{"compound": "HgBr2", "space_group": "Cmc21", "system": "at 4.5 GPa", "measured": "HgBr2 (Cmc21) at ambient pressure: band gap = 3.3 eV", "method": "HSE06@PBE", "calculated direct band gap [eV]": 2.608}
{"compound": "Ni₃Te₄", "space_group": "R3̄m, no. 166", "method": "PBEsol", "density of states within about 0.2 eV of the Fermi energy [states/eV per atom]": 0.689, "isotropic shear modulus μ (Hill approximation) [GPa]": 23.27, "VRH-averaged elastic modulus E [GPa]": 63.64, "ν_VRH": 0.367, "isotropic aggregate VP [km s⁻¹]": 3.654, "speed of sound (shear waves, polycrystal) [km s⁻¹]": 1.672}
{"compound": "C15 Fe₂La", "method": "SevenNet-l3i5 (machine-learned potential)", "isotropic aggregate VP [km s⁻¹]": 3.918, "speed of sound (shear waves, polycrystal) [km s⁻¹]": 1.427, "elastic Debye temperature θD [K]": 186.5}
{"compound": "O₂S", "space_group": "P4₂/mnm, no. 136", "method": "HSE06+D3(BJ)", "density of states within about 0.2 eV of the Fermi energy [states/eV per atom]": 0.063}
{"compound": "F₂HNa", "space_group": "R3̄m, no. 166", "measured": "formation enthalpy = -2.348 eV/atom (298 K)", "method": "PET-MAD-S 1.6 (machine-learned potential)", "formation enthalpy [eV/atom]": -2.4}
{"compound": "Au₄CuIn₄", "space_group": "I4̄2m, no. 121", "method": "MACE-MPA-0 (machine-learned potential)", "atomic volume [A^3/atom]": 21}
{"compound": "Hf₃S₃Se₂Te", "space_group": "P3m1, no. 156", "method": "LDA", "density of states within about 0.2 eV of the Fermi energy [states/eV per atom]": 0.188}
{"compound": "C₄H₈N₂OS", "space_group": "P2₁/c, no. 14", "system": "at 2 GPa", "method": "HSE06+D3(BJ)", "lowest ω_opt(Γ) (< 0 if imaginary) [cm-1]": 56.74}
{"compound": "Co₂Cr", "space_group": "Cm, no. 8", "system": "at 4 GPa", "method": "PBEsol", "first-shell Cr bond distance (max.) [Å]": 2.503, "volumetric change [%]": -1.381}
{"compound": "NbPtCu4", "space_group": "F-43m", "system": "+2.4% biaxial strain in the (001) plane", "method": "LDA", "density of states within about 0.2 eV of the Fermi energy [states/eV per atom]": 0.603}
{"compound": "Au₆CoMnNi", "space_group": "Cm, no. 8", "method": "HSE06", "largest on-site spin moment [Bohr magnetons]": 4.456}
{"compound": "Cd₅STe₅Zn", "space_group": "P3m1, no. 156", "method": "r²SCAN-L", "hole effective mass (harmonic mean over directions) [mₑ]": 0.270}
{"compound": "AgCu₅P", "space_group": "P4/mmm, no. 123", "system": "+1.2% biaxial strain in the (100) plane", "method": "vdW-DF2", "atomic volume [A^3/atom]": 15}
{"compound": "InSc₂Ti", "space_group": "P4/mmm, no. 123", "method": "HSE06", "density of states within about 0.2 eV of the Fermi energy [states/eV per atom]": 0.804, "avg. Fermi velocity vF [10⁵ m/s]": 3.967, "isotropic shear modulus μ (Hill approximation) [GPa]": 41.62, "VRH-averaged elastic modulus E [GPa]": 106.1, "C11 [GPa]": 141.8, "C12 [GPa]": 19.63}
{"compound": "AgCuO₄Sc₂", "space_group": "C2/m, no. 12", "system": "at 1.5 GPa", "method": "HSE06", "calculated Eg [eV]": 3.7}
{"compound": "In3PAsSb", "space_group": "Pm", "method": "PET-MAD-S 1.6+D3(BJ) (machine-learned potential)", "remark": "without LO-TO splitting", "highest-frequency Γ mode without LO–TO splitting [cm-1]": 311}